Task: estimate the MACE-MPA-0 (machine-learned potential) result for In3B2P2As3 [R3m].
Answer: C<sub>44</sub> 15.13 GPa, isotropic Poisson ratio (VRH) 0.350, theoretical Vickers hardness (H<sub>v</sub>, empirical model) 3.491 GPa, v<sub>L</sub> (polycrystal) 4.507 km s⁻¹, aggregate shear-wave velocity V<sub>S</sub> 2.165 km s⁻¹ and Debye temperature derived from elastic moduli 258.7 K

Task: estimate the GGA-PBE result for bcc V.
Answer: C<sub>44</sub> 27.57 GPa, isotropic Poisson ratio (VRH) 0.401, v<sub>L</sub> (polycrystal) 6.117 km s⁻¹, aggregate shear-wave velocity V<sub>S</sub> 2.487 km s⁻¹ and Debye temperature derived from elastic moduli 351.7 K
Experimentally, V (Im-3m) has a C44 of 42.5 GPa (single crystal, 293 K, ultrasonic), a Poisson's ratio of 0.36 (293 K), a longitudinal speed of sound of 5.93 km/s (polycrystal, 295 K, ultrasonic interferometry), a transverse speed of sound of 2.78 km/s (polycrystal, 295 K, ultrasonic interferometry) and a Debye temperature of 390 K (bcc, mean value).

Task: estimate the SevenNet-0+D3(BJ) (machine-learned potential) result for rhombohedral In3 Lu1 O6 [R3, no. 146].
Answer: C<sub>44</sub> 57.58 GPa, isotropic Poisson ratio (VRH) 0.339, v<sub>L</sub> (polycrystal) 5.450 km s⁻¹, aggregate shear-wave velocity V<sub>S</sub> 2.691 km s⁻¹ and Debye temperature derived from elastic moduli 380.8 K

Task: estimate the MACE-MPA-0 (machine-learned potential) result for Mg5ZnS6 [P4/mmm].
Answer: C<sub>44</sub> 50.80 GPa

Task: estimate the GGA-PBEsol result for PdSi [Pm-3m].
Answer: C<sub>44</sub> 46.34 GPa, isotropic Poisson ratio (VRH) 0.419, v<sub>L</sub> (polycrystal) 5.194 km s⁻¹, aggregate shear-wave velocity V<sub>S</sub> 1.943 km s⁻¹ and Debye temperature derived from elastic moduli 273.8 K

Task: estimate the GFN1-xTB (tight binding) result for rhombohedral ordered InP<sub>0.6</sub>As<sub>0.4</sub> [R3m, no. 160].
Answer: C<sub>44</sub> 17.06 GPa

Q: What does PET-OMat-S (machine-learned potential) give for ZnPtP2 [R3m]?
A: The C<sub>44</sub> is 4.92 GPa, the isotropic Poisson ratio (VRH) is 0.448, the v<sub>L</sub> (polycrystal) is 3.861 km s⁻¹, the aggregate shear-wave velocity V<sub>S</sub> is 1.186 km s⁻¹ and the Debye temperature derived from elastic moduli is 148.9 K.

Task: estimate the GGA-PBE result for tetragonal Nb1 O8 Zr3 [I4/mmm, no. 139].
Answer: C<sub>44</sub> 62.96 GPa, isotropic Poisson ratio (VRH) 0.319, v<sub>L</sub> (polycrystal) 7.749 km s⁻¹, aggregate shear-wave velocity V<sub>S</sub> 3.993 km s⁻¹ and Debye temperature derived from elastic moduli 598.8 K

Task: estimate the PET-OMAD-S+D3(BJ) (machine-learned potential) result for trigonal ordered Hg<sub>0.5</sub>Zn<sub>0.5</sub>Se<sub>0.5</sub>Te<sub>0.5</sub> [P3m1, no. 156].
Answer: C<sub>44</sub> 13.20 GPa, isotropic Poisson ratio (VRH) 0.396, v<sub>L</sub> (polycrystal) 3.041 km s⁻¹, aggregate shear-wave velocity V<sub>S</sub> 1.261 km s⁻¹ and Debye temperature derived from elastic moduli 141.1 K

Task: estimate the Stillinger-Weber (force field) result for Hg2ZnS3 [I-4m2].
Answer: C<sub>44</sub> 20.33 GPa, isotropic Poisson ratio (VRH) 0.367, v<sub>L</sub> (polycrystal) 3.927 km s⁻¹, aggregate shear-wave velocity V<sub>S</sub> 1.797 km s⁻¹ and Debye temperature derived from elastic moduli 211.4 K

Q: What does GGA-PBE give for Rh?
A: The C<sub>44</sub> is 182.1 GPa, the isotropic Poisson ratio (VRH) is 0.251, the v<sub>L</sub> (polycrystal) is 6.127 km s⁻¹, the aggregate shear-wave velocity V<sub>S</sub> is 3.531 km s⁻¹ and the Debye temperature derived from elastic moduli is 482.0 K.
In experiments on it, the C44 is 184.1 GPa (single crystal, 300 K), the Poisson's ratio is 0.26 (fcc), the longitudinal speed of sound is 6.194 km/s (298 K), the transverse speed of sound is 3.64 km/s (polycrystal) and the Debye temperature is 512 K (compiled low-temperature limit).

Task: estimate the PET-OMat-S (machine-learned potential) result for rhombohedral Co3 Ge1 S2 Sn1 [R-3m, no. 166].
Answer: C<sub>44</sub> 73.50 GPa, isotropic Poisson ratio (VRH) 0.251, v<sub>L</sub> (polycrystal) 5.135 km s⁻¹, aggregate shear-wave velocity V<sub>S</sub> 2.963 km s⁻¹ and Debye temperature derived from elastic moduli 398.8 K

Task: estimate the vdW-DF-cx result for trigonal As2 Be2 Mg1 [P-3m1, no. 164] (remark: doubtful).
Answer: C<sub>44</sub> 21.69 GPa, isotropic Poisson ratio (VRH) 0.331, v<sub>L</sub> (polycrystal) 6.772 km s⁻¹, aggregate shear-wave velocity V<sub>S</sub> 3.407 km s⁻¹ and Debye temperature derived from elastic moduli 450.4 K

Task: estimate the MACE-MPA-0 (machine-learned potential) result for tetragonal Cu3 Fe5 [I4/mmm, no. 139].
Answer: C<sub>44</sub> 102.6 GPa, isotropic Poisson ratio (VRH) 0.338, v<sub>L</sub> (polycrystal) 5.353 km s⁻¹, aggregate shear-wave velocity V<sub>S</sub> 2.651 km s⁻¹ and Debye temperature derived from elastic moduli 387.4 K

Task: estimate the PET-OMAD-S (machine-learned potential) result for trigonal In2 La1 N3 [P-3m1, no. 164].
Answer: C<sub>44</sub> 74.23 GPa

Q: What does PET-OMat-S (machine-learned potential) give for tetragonal ordered PbTe<sub>0.5</sub>S<sub>0.5</sub> [P4/mmm, no. 123]?
A: The C<sub>44</sub> is 12.73 GPa, the isotropic Poisson ratio (VRH) is 0.291, the v<sub>L</sub> (polycrystal) is 3.190 km s⁻¹, the aggregate shear-wave velocity V<sub>S</sub> is 1.731 km s⁻¹ and the Debye temperature derived from elastic moduli is 182.0 K.

Q: What does Stillinger-Weber (force field) give for rhombohedral S4 Se3 Zn7 [R3m, no. 160]?
A: The C<sub>44</sub> is 29.32 GPa.

Task: estimate the PET-OMat-S (machine-learned potential) result for hexagonal Bi1 C2 Ga1 Ti4 [P-6m2, no. 187].
Answer: C<sub>44</sub> 65.50 GPa

Task: estimate the MACE-MPA-0 (machine-learned potential) result for tetragonal Mn2 N2 Ni3 Pd3 [P4mm, no. 99].
Answer: C<sub>44</sub> 39.62 GPa

Q: What does PET-OMat-S (machine-learned potential) give for RuCo3GeSi3 [R3]?
A: The C<sub>44</sub> is 96.09 GPa, the isotropic Poisson ratio (VRH) is 0.293, the v<sub>L</sub> (polycrystal) is 6.513 km s⁻¹, the aggregate shear-wave velocity V<sub>S</sub> is 3.525 km s⁻¹ and the Debye temperature derived from elastic moduli is 513.2 K.

Task: estimate the SevenNet-l3i5 (machine-learned potential) result for tetragonal ordered CuMnAs<sub>0.5</sub>P<sub>0.5</sub> [P4mm, no. 99] (remark: not the ground state).
Answer: C<sub>44</sub> 37.20 GPa

Q: What does LDA give for tetragonal Nb1 P1 [I4<sub>1</sub>md, no. 109]?
A: The C<sub>44</sub> is 99.77 GPa, the isotropic Poisson ratio (VRH) is 0.274, the v<sub>L</sub> (polycrystal) is 7.347 km s⁻¹, the aggregate shear-wave velocity V<sub>S</sub> is 4.101 km s⁻¹ and the Debye temperature derived from elastic moduli is 546.6 K.
As measured, it has a C44 of 109 GPa (tetragonal non-centrosymmetric, single crystal, 77 K, ultrasound pulse-echo).

Q: What does PET-OMat-S (machine-learned potential) give for Al5P2As3 [R3m]?
A: The C<sub>44</sub> is 37.13 GPa, the isotropic Poisson ratio (VRH) is 0.257, the theoretical Vickers hardness (H<sub>v</sub>, empirical model) is 6.337 GPa, the v<sub>L</sub> (polycrystal) is 6.414 km s⁻¹, the aggregate shear-wave velocity V<sub>S</sub> is 3.667 km s⁻¹ and the Debye temperature derived from elastic moduli is 430.1 K.

Q: What does PET-MAD-S 1.6 (machine-learned potential) give for Mg4V2O9 [P-3c1]?
A: The C<sub>44</sub> is 59.24 GPa, the isotropic Poisson ratio (VRH) is 0.293, the v<sub>L</sub> (polycrystal) is 8.298 km s⁻¹, the aggregate shear-wave velocity V<sub>S</sub> is 4.489 km s⁻¹ and the Debye temperature derived from elastic moduli is 693.9 K.

Q: What does PET-MAD-S 1.6+D3(BJ) (machine-learned potential) give for KHgSb [P63/mmc]?
A: The C<sub>44</sub> is 12.83 GPa, the isotropic Poisson ratio (VRH) is 0.221, the v<sub>L</sub> (polycrystal) is 2.870 km s⁻¹, the aggregate shear-wave velocity V<sub>S</sub> is 1.717 km s⁻¹ and the Debye temperature derived from elastic moduli is 176.3 K.

Task: estimate the Stillinger-Weber (force field) result for wurtzite CdTe [P63mc].
Answer: C<sub>44</sub> 18.22 GPa, isotropic Poisson ratio (VRH) 0.298, v<sub>L</sub> (polycrystal) 3.436 km s⁻¹, aggregate shear-wave velocity V<sub>S</sub> 1.844 km s⁻¹ and Debye temperature derived from elastic moduli 189.3 K
In the lab, CdTe (F-43m) shows a Debye temperature of 162 K. In the lab, CdTe (zincblende, F-43m) shows a Poisson's ratio of 0.41, a longitudinal speed of sound of 3.35 km/s and a transverse speed of sound of 1.7 km/s (300 K).

Task: estimate the PET-OMat-S (machine-learned potential) result for hexagonal Cr1 Hf1 N2 [P-6m2, no. 187].
Answer: C<sub>44</sub> 152.7 GPa, isotropic Poisson ratio (VRH) 0.273, v<sub>L</sub> (polycrystal) 6.726 km s⁻¹, aggregate shear-wave velocity V<sub>S</sub> 3.757 km s⁻¹ and Debye temperature derived from elastic moduli 580.6 K

Task: estimate the SevenNet-0 (machine-learned potential) result for Mn2FeCo [P4/mmm].
Answer: C<sub>44</sub> 147.2 GPa and isotropic Poisson ratio (VRH) 0.244

Task: estimate the PET-OMat-S (machine-learned potential) result for tetragonal Ga2 Ru2 Th1 [I4/mmm, no. 139].
Answer: C<sub>44</sub> 12.98 GPa, isotropic Poisson ratio (VRH) 0.401, v<sub>L</sub> (polycrystal) 4.142 km s⁻¹, aggregate shear-wave velocity V<sub>S</sub> 1.683 km s⁻¹ and Debye temperature derived from elastic moduli 214.1 K

Task: estimate the GGA-PBEsol result for Hg3S2Se [I-4m2] (on the lattice of Cd3S2Se) (remark: doubtful).
Answer: C<sub>44</sub> 18.99 GPa, isotropic Poisson ratio (VRH) 0.409, v<sub>L</sub> (polycrystal) 3.216 km s⁻¹, aggregate shear-wave velocity V<sub>S</sub> 1.259 km s⁻¹ and Debye temperature derived from elastic moduli 143.6 K

Q: What does rigid-ion Morse (force field) give for tetragonal ordered Sn<sub>0.5</sub>Ge<sub>0.5</sub>O<sub>2</sub> [P-42<sub>1</sub>m, no. 113]?
A: The C<sub>44</sub> is 140.3 GPa, the isotropic Poisson ratio (VRH) is 0.260, the v<sub>L</sub> (polycrystal) is 8.040 km s⁻¹, the aggregate shear-wave velocity V<sub>S</sub> is 4.577 km s⁻¹ and the Debye temperature derived from elastic moduli is 688.9 K.

Q: What does SevenNet-l3i5 (machine-learned potential) give for tetragonal Ba5 O1 Se4 [I4/mmm, no. 139]?
A: The C<sub>44</sub> is 12.82 GPa, the isotropic Poisson ratio (VRH) is 0.283, the v<sub>L</sub> (polycrystal) is 3.510 km s⁻¹, the aggregate shear-wave velocity V<sub>S</sub> is 1.931 km s⁻¹ and the Debye temperature derived from elastic moduli is 196.7 K.